Simulation summary

niobium disilicide, thin (0001)-oriented layer, ca. 9 Å thick, outermost niobium exchanged for molybdenum
functional: GGA-PBEsol
density of states within about 0.2 eV of the Fermi level: 0.621 states/eV per atom

HfO4Si (#125), (100) face, 10.1 Å thick film
functional: GGA-PBEsol
calculated band gap: 3.93 eV
lab value: bulk HfO4Si (amorphous): band gap = 6.0 eV

C2NbSi (#186), Ta_Nb, sublattice concentration 1/8
functional: DFT-LDA
substitution energy: -0.12 eV

tin(IV) sulfide (#227), (001) face, 10.4 Å thick film
functional: GGA-PBEsol
surface energy: 0.39 J/m²

FeNbSe4 (#8)
functional: MACE-MPA-0 (machine-learned potential)
remark: doubtful: it includes the strain energy of another functional's geometry
energy of formation: -0.50 eV per atom

HfO4Sn (#113)
functional: MACE-MPA-0 (machine-learned potential)
energy of formation: -2.73 eV per atom

Sn2Ge2S4Te3Se, sheet
functional: GGA-PBEsol
remark: doubtful: it includes the strain energy of another functional's geometry
energy of mixing from SnGeS2Se2 and SnGeS2Te2 as such sheets: 3.330 meV/atom

In2Li2N8Nb3Ta (#21)
functional: GGA-PBE
volume: 11.1 Å³ per atom

L21 InMnNi2
functional: DFT-LDA
net moment: 1.01 μB per atom
lab value: saturation moment per atom = 1.085 μB (low-temperature magnetization)

PS3Zn (#12)
functional: rev-vdW-DF2
calculated band gap: 1.92 eV
lab value: band gap = 3.4 eV

L12 AgAu3 (#221)
functional: EAM (force field)
volume: 16.8 Å³ per atom

AuLa (#63), (010) face, 17.0 Å thick film
functional: GGA-PBEsol
work function: 2.77 eV

CoIrNiSi6 (#156), (11-20) face, 7.7 Å thick film
functional: DFT-LDA
remark: doubtful: it includes the strain energy of another functional's geometry
surface energy: 1.83 J/m²

aluminium phosphide (#44), P_Al⁰, 32-atom supercell at +0.8% equibiaxial strain parallel to (110), Al-rich growth conditions
functional: GGA-PBE
defect formation energy: 4.26 eV

Ni3RuSi8 (#221)
functional: r2SCAN meta-GGA
remark: doubtful: it includes the strain energy of another functional's geometry
energy of formation: -0.38 eV per atom

N5Sc4Y (#12), (100) face, 9.3 Å thick film
functional: GGA-PBE
remark: doubtful: it includes the strain energy of another functional's geometry
surface energy: 2.86 J/m²

Br6GeZn (#146), ultrathin sheet, number of layers: 2
functional: PBEsol+D3
calculated smallest direct gap: 1.265 eV

K2Rb2S4Se (#35)
functional: HSE06@PBE
calculated band gap: 1.81 eV

Fe3NiPt2 (#12)
functional: EAM (force field)
transverse speed of sound in a polycrystal: 1.663 km/s
elastic Debye temperature: 245.6 K

Fe, (001) film, about 8 Å thick, with Ni for the outermost Fe
functional: GGA-PBE
remark: doubtful: the cells may be in different spin or electronic states, so their differences needn't come from the stated change
net moment: 1.76 μB per atom

FeCoB2 (Amm2)
functional: SevenNet-l3i5 (machine-learned potential)
shear modulus (Hill average): 94.99 GPa
Young's modulus (Hill average): 255.8 GPa
Poisson's ratio (Hill average): 0.347
longitudinal speed of sound in a polycrystal: 7.500 km/s
transverse speed of sound in a polycrystal: 3.634 km/s
elastic Debye temperature: 611.2 K

Fe2Ni (P-3m1), Mo substituting for Fe, 1 in 18
functional: GGA-PBE
remark: doubtful
density of states within about 0.4 eV of the Fermi level: 1.208 states/eV per atom
spin polarisation near the Fermi level: -47.39 %
net spin moment of the cell: 46.58 μB
largest spin moment on one atom: 2.558 μB

Ge3Sn (#186), F_i⁰, 32 atoms per supercell
functional: GGA-PBE
density of states within about 0.4 eV of the Fermi level: 0.127 states/eV per atom

TiSnSe4 (P2/m), sheet, 2 layers
functional: optB88-vdW
remark: doubtful: the cells may differ in a second way, such as a distortion that only some of them made, so their differences needn't come from the stated change
work function: 5.97 eV

Ga4PAs3 (Amm2)
functional: HSEsol
calculated band gap: 1.62 eV
lab value: Ga4PAs3 (alloy, F-43m): band gap = 1.72 eV (film, photoluminescence)

Ge2N4Si (#11), (010) face, 7.6 Å thick film
functional: HSE06@PBE
electron affinity: 4.45 eV

Ga2TeSe (P63mc), neutral Se vacancy, 32-atom cell, from the pure elements
functional: DFT-LDA
remark: doubtful: it includes the strain energy of another functional's geometry
defect formation energy: 3.17 eV

CdZn2Se3 (P63mc), neutral Zn vacancy (site 2 of 2), 48-atom cell, from the pure elements
functional: vdW-DF-cx
remark: doubtful: it includes the strain energy of another functional's geometry
defect formation energy: 3.06 eV

Ge2Si4W3 (#12)
functional: PET-OMat-S (machine-learned potential)
energy of formation: -0.18 eV per atom

B1 hafnium monocarbide
functional: vdW-DF2
density of states within about 0.4 eV of the Fermi level: 0.136 states/eV per atom

AlO6Ti3 (#146)
functional: SevenNet-0 (machine-learned potential)
energy of formation: -2.92 eV per atom

Cl5K2Na3 (#139)
functional: GGA-PBEsol
bulk modulus: 21 GPa